Simulation summary

At the GGA-PBEsol level, Co-site Pt in tetragonal iron cobalt silicide Fe<sub>5</sub>CoSi<sub>2</sub> [P-4m2, tetragonal] (1 in 4) shows a density of electronic states g(E) within roughly 0.4 eV on either side of the Fermi level of 0.674 states/eV per atom, a spin polarization around the Fermi energy of 14.47 %, a total spin magnetic moment of the cell of 37.21 Bohr magnetons and a maximum spin magnetic moment on a single atom of 2.599 Bohr magnetons.

At the GGA-PBEsol level, Ir-site Rh in tetragonal lanthanum copper iridium germanide LaCuIrGe<sub>2</sub> [I-4m2, tetragonal] (1 in 5) shows a density of electronic states g(E) within roughly 0.4 eV on either side of the Fermi level of 0.647 states/eV per atom.

As measured, MnGaGe (P4/nmm) has an ordered moment of 1.66 μB (Cu2Sb type, for Mn, M(I) site). At the GGA-PBEsol level, tetragonal manganese gallium germanide MnGaGe [P4/nmm, tetragonal] shows a density of electronic states g(E) within roughly 0.4 eV on either side of the Fermi level of 0.588 states/eV per atom, a spin polarization around the Fermi energy of -40.82 % and a maximum spin magnetic moment on a single atom of 1.749 Bohr magnetons.

According to r²SCAN+SOC, a substitutional F impurity at the N site (FN) (site 2 of 2) in zirconium gold nitride (Zr4AuN3) [P6_3/mmc, hexagonal] (1/18 substitution) has a density of electronic states g(E) within roughly 0.4 eV on either side of the Fermi level of 0.389 states/eV per atom.

According to GGA-PBEsol, a neutral Sb-on-Ga antisite in Nb5GaSb2 [C2/c] (32-atom cell) has a density of electronic states g(E) within roughly 0.4 eV on either side of the Fermi level of 0.587 states/eV per atom.

At the r²SCAN+rVV10 level, hexagonal PbGe<sub>5</sub>Se<sub>6</sub> [P-62m, hexagonal] shows a density of electronic states g(E) within roughly 0.4 eV on either side of the Fermi level of 0.157 states/eV per atom.

At the r²SCAN level, tetragonal Sc<sub>6</sub>Ir<sub>3</sub>RhSn<sub>2</sub> intermetallic [I4mm, tetragonal] shows a density of electronic states g(E) within roughly 0.4 eV on either side of the Fermi level of 0.422 states/eV per atom and a mixing enthalpy with respect to P4/mmm Sc<sub>3</sub>Ir<sub>2</sub>Sn and P4/mmm Sc<sub>3</sub>Rh<sub>2</sub>Sn of -2.714 meV/atom.

Measurements on MgV2O4 (I41/amd) find an ordered moment of 0.7 μB (for V, neutron diffraction). At the r²SCAN+rVV10 level, tetragonal magnesium vanadium oxide MgV<sub>2</sub>O<sub>4</sub> [I4<sub>1</sub>/amd, tetragonal] (remark: not the ground state) shows a density of electronic states g(E) within roughly 0.4 eV on either side of the Fermi level of 0.510 states/eV per atom, a spin polarization around the Fermi energy of 99.38 % and a maximum spin magnetic moment on a single atom of 1.641 Bohr magnetons.

At the r²SCAN+SOC level, ScZr2As [Cmcm] shows a density of electronic states g(E) within roughly 0.4 eV on either side of the Fermi level of 0.814 states/eV per atom.

According to DFT-LDA, As-site Ge in monoclinic Al<sub>3</sub>InN<sub>3</sub>As [Pm, monoclinic] (1 in 4) has a density of electronic states g(E) within roughly 0.4 eV on either side of the Fermi level of 0.121 states/eV per atom.

At the r²SCAN+rVV10 level, Y-site Sc in CaCu5-type Fe<sub>5</sub>Y (1 in 6) shows a density of electronic states g(E) within roughly 0.4 eV on either side of the Fermi level of 0.738 states/eV per atom, a spin polarization around the Fermi energy of -59.99 %, a total spin magnetic moment of the cell of 72.63 Bohr magnetons and a maximum spin magnetic moment on a single atom of 2.842 Bohr magnetons.

At the r²SCAN level, orthorhombic Ti<sub>2</sub>TaRuAl<sub>4</sub> intermetallic [Pmm2, orthorhombic] shows a density of electronic states g(E) within roughly 0.4 eV on either side of the Fermi level of 0.628 states/eV per atom.

According to DFT-LDA, tetragonal TaTiMn<sub>4</sub>Al<sub>2</sub> intermetallic [P4/mmm, tetragonal] has a density of electronic states g(E) within roughly 0.4 eV on either side of the Fermi level of 0.830 states/eV per atom, a spin polarization around the Fermi energy of -62.31 %, a maximum spin magnetic moment on a single atom of 1.325 Bohr magnetons, a magnetocrystalline anisotropy energy (MAE, easy axis positive) of -0.078 meV/atom, a MCA energy density (+ easy axis, − easy plane) of -0.974 MJ/m³ and an orbital magnetic moment μ<sub>L</sub> of the most magnetic species of 0.032 Bohr magnetons.

At the GGA-PBEsol level, Se substituting for Sb in famatinite Cu3SbS4 [I-42m] (1 in 4) shows a density of electronic states g(E) within roughly 0.4 eV on either side of the Fermi level of 0.365 states/eV per atom.

According to r²SCAN+SOC, tetragonal Ca<sub>3</sub>YPt<sub>4</sub> intermetallic [I4/mmm, tetragonal] has a density of electronic states g(E) within roughly 0.4 eV on either side of the Fermi level of 0.307 states/eV per atom.

At the GGA-PBEsol level, monoclinic Co<sub>2</sub>Ni<sub>2</sub>Cu<sub>3</sub> intermetallic [Cm, monoclinic] shows a density of electronic states g(E) within roughly 0.4 eV on either side of the Fermi level of 0.973 states/eV per atom, a spin polarization around the Fermi energy of -43.62 % and a maximum spin magnetic moment on a single atom of 1.633 Bohr magnetons.

According to GGA-PBEsol, Sn3Ge5 [Pmm2] has a density of electronic states g(E) within roughly 0.4 eV on either side of the Fermi level of 0.100 states/eV per atom.

At the r²SCAN level, Sc-site Ti in cubic ScNi<sub>2</sub> intermetallic [Fd-3m, cubic] (1 in 8) shows a density of electronic states g(E) within roughly 0.4 eV on either side of the Fermi level of 0.804 states/eV per atom.

According to r²SCAN+D3(BJ)+SOC, Ag substituting for Au in LaAuAs [P63/mmc] (1 in 8) has a density of electronic states g(E) within roughly 0.4 eV on either side of the Fermi level of 0.612 states/eV per atom.

At the r²SCAN level, Ge-site Au in beta-MoGe<sub>2</sub> (1 in 18) shows a density of electronic states g(E) within roughly 0.4 eV on either side of the Fermi level of 0.359 states/eV per atom.

At the mBEEF level, neutral antisite Mg on the Se sublattice (next to 1 Mg and 3 Sc) in rhombohedral magnesium yttrium scandium selenide MgYSc<sub>4</sub>Se<sub>8</sub> [R3m, rhombohedral] (28-atom cell) shows a density of electronic states g(E) within roughly 0.4 eV on either side of the Fermi level of 0.617 states/eV per atom.

According to r²SCAN, orthorhombic AgCu<sub>2</sub>Al<sub>3</sub>In intermetallic [Amm2, orthorhombic] has a density of electronic states g(E) within roughly 0.4 eV on either side of the Fermi level of 0.335 states/eV per atom.

At the GGA-PBEsol level, Cu-site Fe (site 1 of 6) in trigonal Co<sub>2</sub>NiCu<sub>3</sub> intermetallic [P3m1, trigonal] (16.7% Fe) shows a density of electronic states g(E) within roughly 0.4 eV on either side of the Fermi level of 1.000 states/eV per atom and a maximum spin magnetic moment on a single atom of 1.940 Bohr magnetons.

According to DFT-LDA, a neutral Y-site vacancy (site 1 of 3) in tetragonal ordered YIn<sub>0.2</sub>Al<sub>0.8</sub> [P4/mmm, tetragonal] (40-atom cell) has a density of electronic states g(E) within roughly 0.4 eV on either side of the Fermi level of 0.592 states/eV per atom.

At the r²SCAN level, Nb-site Na in A15 IrNb<sub>3</sub> (1 in 24) shows a density of electronic states g(E) within roughly 0.4 eV on either side of the Fermi level of 0.644 states/eV per atom.

According to r²SCAN, neutral interstitial C in tetragonal VNi<sub>2</sub>Zn intermetallic [P4/mmm, tetragonal] (32-atom cell) has a density of electronic states g(E) within roughly 0.4 eV on either side of the Fermi level of 0.648 states/eV per atom.

At the r²SCAN level, Sb substituting for Si (site 2 of 2) in Pt4Ni2GeSi2 [Pm] (1 in 8) shows a density of electronic states g(E) within roughly 0.4 eV on either side of the Fermi level of 0.242 states/eV per atom.

At the SG4 level, a neutral Y-site vacancy in tetragonal La<sub>2</sub>YPt<sub>2</sub> intermetallic [P4/mbm, tetragonal] (30-atom cell) shows a density of electronic states g(E) within roughly 0.4 eV on either side of the Fermi level of 0.903 states/eV per atom.

According to r²SCAN, Nb-site Mn in hexagonal niobium telluride Nb<sub>3</sub>Te<sub>4</sub> [P6<sub>3</sub>/m, hexagonal] (1 in 18) has a density of electronic states g(E) within roughly 0.4 eV on either side of the Fermi level of 0.399 states/eV per atom, a spin polarization around the Fermi energy of -9.08 %, a total spin magnetic moment of the cell of 3.818 Bohr magnetons and a maximum spin magnetic moment on a single atom of 4.151 Bohr magnetons.

According to rev-vdW-DF2, a neutral Sr-site vacancy in tetragonal ordered Sr<sub>0.5</sub>Ca<sub>1.5</sub>Zn [P4mm, tetragonal] (24-atom cell) has a density of electronic states g(E) within roughly 0.4 eV on either side of the Fermi level of 0.906 states/eV per atom.

At the vdW-DF-cx level, Sn substituting for Ga (12-fold site) in IrGa2 [P-62m] (1 in 18) shows a density of electronic states g(E) within roughly 0.4 eV on either side of the Fermi level of 0.307 states/eV per atom.

According to optB88-vdW, Au-site Cd in monoclinic YAu<sub>4</sub> intermetallic [C2/m, monoclinic] (1 in 24) has a density of electronic states g(E) within roughly 0.4 eV on either side of the Fermi level of 0.259 states/eV per atom.